Calculated properties

NaCl-type barium monotelluride (+1.5% strain along [001], no Poisson relaxation) was studied in DFT (r2SCAN), where its energy relative to the unstrained cell equals 1.809 meV/atom and its uniaxial stress, positive in tension equals 1.000 GPa.

Within PBE0@PBE, AlBNP [No. 160] (+1.5% [1-100]/[0001] shear strain) is found to have a computed band gap of 2.06 eV.

Within DFT (PBEsol), Al3SbAs2 [No. 119] is found to have a hole mass (harmonic mean over directions) of 0.205 m_e, a shear modulus (Hill average) of 34.93 GPa, a Young's modulus (Hill average) of 88.86 GPa, an elastic constant C11 of 119.0 GPa and an elastic constant C12 of 27.54 GPa.

Within DFT (PBEsol), ZrVSi2 [No. 123] (remark: without LO-TO splitting) is found to have a highest zone-center phonon frequency of 449 cm-1.

berndtite (stannic sulfide) [No. 164] (under biaxial strain of -1% in the (0001) plane) was studied in PBE+rVV10L, where its volume equals 23.4 Å³/atom.

In experiments on ZnSe (F-43m), the volume is 22.55 Å³/atom (diffraction). Within DFT (PBEsol), cubic zinc monoselenide is found to have a volume of 22.3 Å³/atom.

Within EAM (force field), copper [No. 225] (-2.4% biaxial strain in (001), no Poisson relaxation) is found to have an energy relative to the unstrained cell of 13.13 meV/atom and a mean in-plane stress, positive in tension of -7.846 GPa.

Experimentally, ZnS (P63mc) has a band gap of 3.87 eV. hexagonal zinc monosulfide (initially wurtzite) was studied in HSE03, where its computed band gap equals 3.31 eV.